Computed values

| formula | symmetry | case | theory | remark | result | expt. |
|---|---|---|---|---|---|---|
| VSe2 (vanadium selenide) | - | nanosheet, +1.6% biaxial strain in its plane | PBEsol | not the ground state; doubtful | density of electronic states g(E) within roughly 0.2 eV on either side of the Fermi level 0.627 states/eV per atom | - |
| Pb2BiNbO6 (lead bismuth niobium oxide) | P4/mmm | on the lattice of Ba2BiNbO6 | PBE | - | density of electronic states g(E) within roughly 0.2 eV on either side of the Fermi level 0.175 states/eV per atom | - |
| ordered InGa0.5Al0.5Se3 | R3 | - | PBEsol | doubtful | density of electronic states g(E) within roughly 0.2 eV on either side of the Fermi level 0.015 states/eV per atom | - |
| Al-Fe compound Al3Fe | Pm-3m | - | r2SCAN | doubtful | density of electronic states g(E) within roughly 0.2 eV on either side of the Fermi level 0.636 states/eV per atom; Fermi velocity averaged over the Fermi surface 4.231 10⁵ m/s; Voigt–Reuss–Hill shear modulus 78.85 GPa; Hill Young's modulus EH 199.7 GPa; C11 210.5 GPa; C12 108.7 GPa | Al3Fe (C2/m): Young's modulus 130 GPa |
| La2MnHfO6 (lanthanum manganese hafnium oxide) | P4/mmm | - | PBEsol | - | density of electronic states g(E) within roughly 0.2 eV on either side of the Fermi level 0.384 states/eV per atom; electron spin polarization in an energy window around EF -49.65 %; maximum local spin moment 2.300 μB | - |
| Th-Zn compound ThZn2 | P6/mmm | - | rev-vdW-DF2 | - | density of electronic states g(E) within roughly 0.2 eV on either side of the Fermi level 1.113 states/eV per atom | - |
| ilmenite-type SnMnO3 | R-3 | +2.25% shear strain between [11-20] and [0001] | PBEsol | not the ground state; doubtful | density of electronic states g(E) within roughly 0.2 eV on either side of the Fermi level 0.037 states/eV per atom; electron spin polarization in an energy window around EF 86.10 % | - |
| Cu-Zn compound Cu4Zn | P-6m2 | +3.6% shear strain between [0001] and [11-20] | vdW-DF-cx | - | density of electronic states g(E) within roughly 0.2 eV on either side of the Fermi level 0.295 states/eV per atom | - |
| MoReS4 (molybdenum rhenium sulfide) | P-6m2 | at 1.5 GPa | PBEsol | - | density of electronic states g(E) within roughly 0.2 eV on either side of the Fermi level 0.519 states/eV per atom | - |
| Ti3NbC4 (titanium niobium carbide) | P-43m | +2% uniaxial strain along [110], other dimensions held | r2SCAN | - | density of electronic states g(E) within roughly 0.2 eV on either side of the Fermi level 0.396 states/eV per atom | - |
| diamond-cubic Ge | Fd-3m | - | rVV10 | - | density of electronic states g(E) within roughly 0.2 eV on either side of the Fermi level 0.055 states/eV per atom; Voigt–Reuss–Hill shear modulus 39.01 GPa; Hill Young's modulus EH 94.43 GPa; C11 92.44 GPa; C12 35.33 GPa; C44 48.07 GPa | shear modulus 55.3 GPa, Young's modulus 129 GPa, C11 128.8 GPa (300 K), C12 48.3 GPa (single crystal, 300 K), C44 67 GPa (single crystal, 293 K, ultrasonic) |
| Mn-Ru-Pt-Ni compound MnRuPt2Ni4 | Pmm2 | - | TPSS | - | density of electronic states g(E) within roughly 0.2 eV on either side of the Fermi level 1.065 states/eV per atom; electron spin polarization in an energy window around EF -10.45 %; maximum local spin moment 3.645 μB | - |
| PdAu3 | Pm-3m | on the lattice of NiAu3 | PBEsol | - | density of electronic states g(E) within roughly 0.2 eV on either side of the Fermi level 0.324 states/eV per atom | - |
| TiSSe | - | nanosheet, +1.2% uniaxial strain in its plane, at right angles to a shortest lattice vector | revPBE | doubtful | density of electronic states g(E) within roughly 0.2 eV on either side of the Fermi level 0.144 states/eV per atom | - |
| MoSnS2Se2 | P3m1 | +1.6% biaxial strain in the (0001) plane, other dimensions held | PBE+D3(BJ) | - | density of electronic states g(E) within roughly 0.2 eV on either side of the Fermi level 0.223 states/eV per atom; total energy per atom referenced to zero strain 5.758 meV per atom; ⟨σ∥⟩ (tension positive) 2.678 GPa | - |
| AuLiB2C2 | P-3m1 | - | PBE | - | density of electronic states g(E) within roughly 0.2 eV on either side of the Fermi level 0.253 states/eV per atom | - |
| TaW3 | Ama2 | +2.25% uniaxial strain along [001], other dimensions held | PBE | - | density of electronic states g(E) within roughly 0.2 eV on either side of the Fermi level 0.661 states/eV per atom; total energy per atom referenced to zero strain 9.800 meV per atom; uniaxial stress (+ tensile, − compressive) 8.327 GPa | - |
| Rh-Al compound RhAl2 | Fm-3m | - | PBEsol | - | density of electronic states g(E) within roughly 0.2 eV on either side of the Fermi level 0.476 states/eV per atom; Fermi velocity averaged over the Fermi surface 8.053 10⁵ m/s | - |
| RuNi2Si6 (ruthenium nickel silicide) | P-3m1 | - | PW91 | - | density of electronic states g(E) within roughly 0.2 eV on either side of the Fermi level 0.270 states/eV per atom | - |
| Ta-Al compound Ta3Al5 | Pmmm | +5.4% shear strain between [010] and [100] | r2SCAN | - | density of electronic states g(E) within roughly 0.2 eV on either side of the Fermi level 0.439 states/eV per atom | - |
| D022 Pd3Nb | I4/mmm | - | PBEsol | - | density of electronic states g(E) within roughly 0.2 eV on either side of the Fermi level 0.466 states/eV per atom; Fermi velocity averaged over the Fermi surface 4.581 10⁵ m/s | - |
| Ta-Os-Fe-Ir compound Ta4OsFe2Ir | R-3m | -3.6% uniaxial strain along [0001] | r2SCAN | - | density of electronic states g(E) within roughly 0.2 eV on either side of the Fermi level 0.623 states/eV per atom; electron spin polarization in an energy window around EF 38.88 %; maximum local spin moment 2.101 μB; total energy per atom referenced to zero strain 17.77 meV per atom; uniaxial stress (+ tensile, − compressive) -10.62 GPa | - |
| SbGaNAs | Pmm2 | - | PBE+D3(BJ) | - | density of electronic states g(E) within roughly 0.2 eV on either side of the Fermi level 0.249 states/eV per atom; Fermi velocity averaged over the Fermi surface 5.703 10⁵ m/s | - |
| Re-Co-Tl-Ga compound Re2Co4TlGa | R-3m | - | PBEsol | not the ground state | density of electronic states g(E) within roughly 0.2 eV on either side of the Fermi level 1.032 states/eV per atom; electron spin polarization in an energy window around EF 4.69 %; maximum local spin moment 1.122 μB | - |
| WN (tungsten nitride) | P6_3/mmc | +3% biaxial strain in the (0001) plane, other dimensions held | LDA | - | density of electronic states g(E) within roughly 0.2 eV on either side of the Fermi level 0.343 states/eV per atom | - |
| Co-Pt-Ni compound CoPtNi6 | P4/mmm | - | PBE | - | density of electronic states g(E) within roughly 0.2 eV on either side of the Fermi level 1.502 states/eV per atom; electron spin polarization in an energy window around EF -74.22 %; maximum local spin moment 1.826 μB | - |
| Ge3SSe5 | - | nanosheet | PBE | - | density of electronic states g(E) within roughly 0.2 eV on either side of the Fermi level 0.219 states/eV per atom | - |
| Hf-Pt compound Hf3Pt | P6_3/mmc | - | LDA | - | density of electronic states g(E) within roughly 0.2 eV on either side of the Fermi level 0.989 states/eV per atom | - |
| MnP-type PdGe | Pnma | - | AM05 | - | density of electronic states g(E) within roughly 0.2 eV on either side of the Fermi level 0.262 states/eV per atom | - |
| AlCNi3 | Pm-3m | -0.75% biaxial strain in the (001) plane | LDA | - | density of electronic states g(E) within roughly 0.2 eV on either side of the Fermi level 0.384 states/eV per atom; total energy per atom referenced to zero strain 1.760 meV per atom; ⟨σ∥⟩ (tension positive) -4.016 GPa | - |
| ZrPbH3 | Cmcm | - | PBEsol | - | density of electronic states g(E) within roughly 0.2 eV on either side of the Fermi level 0.204 states/eV per atom | - |
| Ti2NbTa2C5 | R3m | at 1.5 GPa | optB88-vdW | - | density of electronic states g(E) within roughly 0.2 eV on either side of the Fermi level 0.305 states/eV per atom | - |